Simulation summary

Compound & Symmetry & Case & Method & Cell volume per atom [Å^3/atom] & observed \\
\hline
chalcopyrite BeGeP$_{2}$ & - & - & DFT-HSE06 & 17.4 & - \\
Al$_{6}$HfY & No. 187 & - & r2SCAN+SOC & 18.0 & - \\
B$_{3}$V$_{2}$ & No. 63 & uniaxially strained by +2% along [100] & r2SCAN+rVV10 & 8.3 & unstrained B3V2 (Cmcm): volume = 8.41 Å³/atom (diffraction) \\
α-Li$_{2}$O & - & uniaxially strained by +1.5% along [111] & PET-OMat-S (machine-learned potential) & 8.3 & unstrained Li2O (Fm-3m): volume = 8.18 Å³/atom (diffraction) \\
Ca$_{2}$CuO$_{3}$ & No. 71 & uniaxially strained by -3% along [100] & DFT-r2SCAN & 12.1 & unstrained Ca2CuO3 (Immm): volume = 12.56 Å³/atom (diffraction) \\
COSc$_{6}$Zn$_{2}$ & No. 225 & - & AM05 & 16.9 & - \\
SrMgAl4 & P6/mmm & - & DFT-HSE06 & 22.4 & - \\
Al$_{2}$CaPt & No. 160 & - & PET-OMat-S (machine-learned potential) & 21.7 & - \\
NiPtSb$_{2}$ & No. 164 & - & SevenNet-0 (machine-learned potential) & 19.8 & - \\
Ga2SeS & P3m1 & +1.5% uniaxial strain along [1-100] & vdW-DF2 & 26.3 & - \\
La$_{2}$Rh$_{2}$Sb & No. 71 & - & PET-OMat-S (machine-learned potential) & 23.6 & - \\
ZrNbAs2 & P-6m2 & - & r2SCAN+rVV10 & 19.3 & - \\
CuSn3O4 & Pmm2 & - & rVV10 & 18.1 & - \\
AgCl$_{7}$Cs$_{2}$ & No. 139 & uniaxially strained by +1.6% along [001] & DFT (LDA) & 27.5 & - \\
FrAuSe & Cmcm & - & DFT (LDA) & 37.7 & - \\
Cs2SnF3Br & I4mm & - & SevenNet-0 (machine-learned potential) & 32.5 & - \\
As$_{2}$Hg$_{2}$Sr & No. 166 & - & PET-MAD-S 1.6 (machine-learned potential) & 28.5 & - \\
Br$_{5}$Ca$_{2}$CdI & No. 8 & uniaxially strained by +1.2% along [010] & vdW-DF-C09 & 30.2 & - \\
BaLi$_{4}$Sb$_{2}$ & No. 166 & - & DFT-PBEsol & 23.9 & - \\
AlB$_{2}$ & No. 191 & uniaxially strained by -1.2% along [11-20] & DFT-r2SCAN & 8.4 & - \\
Ti5Si & R32 & - & optB88-vdW & 16.3 & - \\
In2Al2PSb3 & P3m1 & - & r2SCANh & 29.6 & - \\
As$_{2}$Hg$_{3}$I$_{2}$ & No. 12 & at 1 GPa & HSE06+D3(BJ) & 28.7 & - \\
CuGaMg$_{4}$ & No. 97 & biaxially strained by -1.5% in the (100) plane & PET-MAD-S 1.6 (machine-learned potential) & 18.7 & - \\
body-centered tetragonal In & - & - & DFT-r2SCAN & 26.3 & volume = 25.49 Å³/atom (diffraction) \\
CTiV & No. 156 & (1,1) superlattice & TM & 11.7 & - \\
Al$_{3}$NPSb & No. 8 & - & DFT-r2SCAN & 18.6 & - \\
chalcopyrite As$_{2}$MgSn & - & - & DFT-r2SCAN & 27.7 & - \\
wurtzite ZnTe & P63mc & at 2 GPa & DFT-r2SCAN & 27.5 & ZnTe (P63mc) at ambient pressure: volume = 27.59 Å³/atom (diffraction) \\
AgAlSSe & No. 24 & - & vdW-DF-cx & 22.9 & - \\
Zn4Au4Y2CaSr & C2/m & -2.4% (001) biaxial strain & MACE-MPA-0 (machine-learned potential) & 22.3 & - \\
Ca$_{2}$I$_{6}$Sr & No. 174 & - & DFT-PBEsol & 34.0 & - \\